Within PET-OMat-S (machine-learned potential), monoclinic AgAu₃Br₃I (Cm) (remark: without LO-TO splitting) is found to have a highest zone-center phonon of 223 cm⁻¹.

Within MACE-MPA-0 (machine-learned potential), C15 YIr2 (Fd-3m) (remark: without LO-TO splitting) is found to have a highest zone-center phonon of 219 cm⁻¹.

Zr2Ti2GeSi (P4mm) (+2% biaxial strain in the (001) plane, other dimensions held) was studied in PET-OMat-S (machine-learned potential) (remark: without LO-TO splitting), where its highest zone-center phonon equals 313 cm⁻¹.

Within r²SCAN, trigonal Sn₂GeSe₃ (P3m1) (+0.8% biaxial strain in the (11-20) plane) (remark: without LO-TO splitting) is found to have a highest zone-center phonon of 186 cm⁻¹.

orthorhombic CuSi₂P₃ (Imm2) (at 3 GPa) was studied in PBEsol (remark: without LO-TO splitting), where its highest zone-center phonon equals 534 cm⁻¹.

cubic ZrCo₃B (Pm3̄m) was studied in HSE06 (remark: without LO-TO splitting), where its highest zone-center phonon equals 672 cm⁻¹.

tetragonal Zr₈Co₂CuNi (P422) was studied in EAM (force field) (remark: without LO-TO splitting), where its highest zone-center phonon equals 265 cm⁻¹.

Within HSE06, trigonal VInPF₆ (P3) (remark: without LO-TO splitting) is found to have a highest zone-center phonon of 794 cm⁻¹.

Within HSE06, trigonal CaMg₂PAs (P3m1) (remark: without LO-TO splitting) is found to have a highest zone-center phonon of 310 cm⁻¹.

MgZn4SeTe4 (Imm2) was studied in r²SCAN (remark: without LO-TO splitting), where its highest zone-center phonon equals 273 cm⁻¹.

Within PBEsol, hexagonal LaCd₅ (P6/mmm) (remark: without LO-TO splitting) is found to have a highest zone-center phonon of 179 cm⁻¹.

monoclinic PtCl₃I (C2/m) (+2.4% biaxial strain in the (001) plane, other dimensions held) was studied in PET-MAD-S 1.6+D3(BJ) (machine-learned potential) (remark: without LO-TO splitting), where its highest zone-center phonon equals 325 cm⁻¹.

monoclinic NiBi₂ (C2/m) (+1.6% uniaxial strain along [001]) was studied in PBEsol (remark: without LO-TO splitting), where its highest zone-center phonon equals 218 cm⁻¹.

orthorhombic CdHg₃STe₃ (Amm2) (+1.6% biaxial strain in the (001) plane) was studied in Stillinger-Weber (force field) (remark: without LO-TO splitting), where its highest zone-center phonon equals 331 cm⁻¹.

rhombohedral In₄AlAsBi₄ (R3m) was studied in r²SCAN (remark: without LO-TO splitting), where its highest zone-center phonon equals 276 cm⁻¹.

MgZnGeSe4 (I-4) was studied in r²SCAN (remark: without LO-TO splitting), where its highest zone-center phonon equals 284 cm⁻¹.

Within PBEsol, cubic CsPN₂ (Fd3̄m) (remark: without LO-TO splitting) is found to have a highest zone-center phonon of 1186 cm⁻¹.

When unstrained Bi (rhombohedral, R-3m) is measured, the highest zone-centre phonon is 90 cm⁻¹ (single crystal, 300 K, Raman scattering). Within PET-OMat-S (machine-learned potential), rhombohedral Bi (R-3m) (+1.6% biaxial strain in the (11-20) plane) (remark: without LO-TO splitting) is found to have a highest zone-center phonon of 89 cm⁻¹.

Within PBEsol, GaAl2N3 (P63mc) (remark: without LO-TO splitting) is found to have a highest zone-center phonon of 838 cm⁻¹.

trigonal BaSrPt₂Ga₂ (P3̄m1) was studied in HSE06 (remark: without LO-TO splitting), where its highest zone-center phonon equals 187 cm⁻¹.

hexagonal YZr₂B₆ (P6/mmm) was studied in MACE-MPA-0 (machine-learned potential) (remark: without LO-TO splitting), where its highest zone-center phonon equals 737 cm⁻¹.

Within GFN1-xTB (tight binding), In4P3As (P3m1) (+2.4% uniaxial strain along [0001], other dimensions held) (remark: without LO-TO splitting) is found to have a highest zone-center phonon of 329 cm⁻¹.

In the lab, unstrained ZnS (F-43m) shows a highest zone-centre phonon of 278 cm⁻¹ (at 16 K, by Raman scattering). 8H-ZnS (-3.6% biaxial strain in the (10-10) plane) was studied in HISS (remark: without LO-TO splitting), where its highest zone-center phonon equals 373 cm⁻¹.

wurtz-stannite Ag₂CdSiS₄ (+3.6% shear strain between [010] and [100]) was studied in r²SCAN (remark: without LO-TO splitting), where its highest zone-center phonon equals 519 cm⁻¹.